| Crystal | Symmetry | Case | Method | Result | measured |
|---|---|---|---|---|---|
| monoclinic Cu₂MgSiS₂Se₂ | C2 | - | PBEsol | incompressibility 76 GPa | - |
| monoclinic C₆Cl₂N₂S₄ | P2₁/c | pressurized to 6 GPa | HSE06+D3(BJ) | theoretical band-gap energy 0.8 eV | - |
| tetragonal BiSO | I4/mmm | - | HSE06 | theoretical direct band gap 1.730 eV | - |
| MoO3-II | P21/m | - | M06 | theoretical direct band gap 5.041 eV; median optical transition energy E_med 8.193 eV | MoO3 (orthorhombic alpha-MoO3, Pnma): smallest direct gap 3.2 eV (nanostructure, diffuse reflectance spectroscopy) |